Within PBE, PtCe (Cmcm) is found to have a volume of 23.7 Å³ per atom. Measurements on it find a volume of 23.78 Å³/atom (diffraction).
Within optB88-vdW, 1T-ZrS2 is found to have a volume of 22.9 Å³ per atom.
clathrate-I Au3Ba4Ge20 was studied in rVV10, where its volume equals 25.1 Å³ per atom. Measurements on Au3Ba4Ge20 (Pm-3n) find a volume of 23.32 Å³/atom (diffraction).
Within PBE+D3, In3La (Pm-3m) is found to have a volume of 26.4 Å³ per atom.
MnCsBr3 (P6_3/mmc) was studied in revPBE+D3 (remark: D3 may have made this false), where its volume equals 33.0 Å³ per atom. In experiments on it, the volume is 32.76 Å³/atom (diffraction).
Within r²SCAN+D4, EuAuSb (P63/mmc) is found to have a volume of 26.5 Å³ per atom. In the lab, it shows a volume of 26.70 Å³/atom (diffraction).
Within MS2, K2Te (Fm-3m) is found to have a volume of 45.3 Å³ per atom. Experiment gives it a volume of 45.15 Å³/atom (diffraction).
rhombohedral CsGeCl3 (R3m) was studied in r²SCAN0, where its volume equals 32.8 Å³ per atom.
Within LDA, rock-salt AgCl (Fm-3m) is found to have a volume of 19.2 Å³ per atom. Experiment gives AgCl (Fm-3m) a volume of 21.33 Å³/atom (diffraction).
bismuthinite (Bi2S3) was studied in optB88-vdW, where its volume equals 25.6 Å³ per atom. In experiments on Bi2S3 (Pnma), the volume is 25.35 Å³/atom (diffraction).
zircon-type LuPO4 was studied in r²SCAN+rVV10, where its volume equals 11.3 Å³ per atom. In the lab, it shows a volume of 11.45 Å³/atom (diffraction).
Within PBE0, BiCsGeS4 (P2_1/c) is found to have a volume of 30.5 Å³ per atom. Experiment gives it a volume of 28.72 Å³/atom (153 K, diffraction).
Within rVV10, K2Si2O5 (Cc) is found to have a volume of 15.4 Å³ per atom. Experimentally, it has a volume of 15.15 Å³/atom (150 K, diffraction).
Within r²SCANh, long-period superstructure ε-SnCu3 is found to have a volume of 14.0 Å³ per atom. In experiments on it, the volume is 14.27 Å³/atom (293 K, diffraction).
Ba2B10O17 (P-1) was studied in MS2 (remark: it relaxed far from the starting structure), where its volume equals 10.8 Å³ per atom. Measurements on Ba2B10O17 (P-1) find a volume of 10.64 Å³/atom (296 K, diffraction).
CdEuGeS4 (Ama2) was studied in vdW-DF3-opt2, where its volume equals 23.2 Å³ per atom.
Within LDA, Mo3K2O10 (C2/c) is found to have a volume of 14.9 Å³ per atom. In experiments on Mo3K2O10 (C2/c), the volume is 16.02 Å³/atom (diffraction).
Within revPBE, YCu2 (Imma) is found to have a volume of 18.6 Å³ per atom. Experimentally, YCu2 (Imma) has a volume of 18.07 Å³/atom (diffraction).
CdCl2-type NiI2 (R-3m) was studied in PBEsol, where its volume equals 27.5 Å³ per atom.
Within revPBE+D3, PdSn2 (I41/acd) is found to have a volume of 21.2 Å³ per atom. In experiments on it, the volume is 21.37 Å³/atom (diffraction).
Within vdW-DF3-opt2, D03 GaFe3 (Fm-3m) is found to have a volume of 11.6 Å³ per atom. Measurements on GaFe3 (Pm-3m) find a volume of 12.67 Å³/atom (diffraction).
Sr4V2O21Se6 (Fdd2) was studied in r²SCAN+D3, where its volume equals 14.6 Å³ per atom. Experiment gives it a volume of 14.90 Å³/atom (296 K, diffraction).
Within r²SCANh, YCu (Pm-3m) is found to have a volume of 20.9 Å³ per atom.
Within optB88-vdW, Ba3Ta2Se9 (P21/c) is found to have a volume of 28.8 Å³ per atom. Experimentally, it has a volume of 28.37 Å³/atom (273 K, diffraction).
Within r²SCAN0, rock-salt LaP is found to have a volume of 28.0 Å³ per atom. In the lab, it shows a volume of 27.18 Å³/atom (diffraction).
Within HSE06+D3, Ni2P (P-62m) is found to have a volume of 10.3 Å³ per atom. In experiments on it, the volume is 11.17 Å³/atom (diffraction).
B1 PrAs was studied in vdW-DF-cx, where its volume equals 27.2 Å³ per atom. Experimentally, it has a volume of 26.96 Å³/atom (diffraction).
Within r2SCAN, orthorhombic Ag2SO4 (Fddd) is found to have a volume of 13.7 Å³ per atom. Measurements on Ag2SO4 (Fddd) find a volume of 13.40 Å³/atom (diffraction).
Within LDA, monoclinic TlGaSe2 (C2/c) is found to have a volume of 26.2 Å³ per atom. When it is measured, the volume is 28.00 Å³/atom (diffraction).
NbSe3 (P2_1/m) was studied in rev-vdW-DF2, where its volume equals 21.6 Å³ per atom. As measured, it has a volume of 21.39 Å³/atom (diffraction).
Within HSE06, Hf3Ge2 (P4/mbm) is found to have a volume of 18.9 Å³ per atom.
cubic spinel Ga2ZnO4 was studied in MS2, where its volume equals 10.3 Å³ per atom.